Simulation summary

monoclinic BeCd$_{2}$ZnTe$_{4}$ [Cm, no. 8] / MACE-MPA-0 (machine-learned potential) / volume per atom: 31 A^3/atom
NaTbS2 [R-3m] / r2SCAN / volume per atom: 23 A^3/atom
orthorhombic Ni$_{4}$Cu$_{2}$Ag$_{2}$InSn$_{3}$ [Imm2, no. 44] / MACE-MPA-0 (machine-learned potential) / volume per atom: 18 A^3/atom
tetragonal La$_{2}$Bi$_{2}$O$_{4}$I$_{3}$Br [I4mm, no. 107] / r2SCAN+D3(BJ) / volume per atom: 25 A^3/atom
B3N2As [I-4m2] / PBEsol / volume per atom: 8 A^3/atom
hexagonal SrS [P6$_{3}$/mmc, no. 194] / PBEsol / volume per atom: 27 A^3/atom; vs observed: SrS (Fm-3m): volume 27.14 Å³/atom (diffraction)
orthorhombic SrLaCo [Cmcm, no. 63] / PBEsol / volume per atom: 31 A^3/atom
monoclinic Ta$_{2}$S$_{3}$ [P2$_{1}$/m, no. 11] / r2SCAN / volume per atom: 18 A^3/atom
tetragonal Zr$_{4}$ZnSb [P4/mcc, no. 124] / PBEsol / volume per atom: 21 A^3/atom
trigonal Er$_{2}$O$_{2}$Se [P$\bar{3}$m1, no. 164] / r2SCAN (remark: doubtful: the cell isn't fully relaxed) / volume per atom: 17 A^3/atom; vs observed: volume 16.79 Å³/atom (diffraction)
CoCuInSb [Pmn21] / HSE06 / volume per atom: 17 A^3/atom
monoclinic BaSrSn$_{3}$O$_{8}$ [Cm, no. 8] / LAK / volume per atom: 16 A^3/atom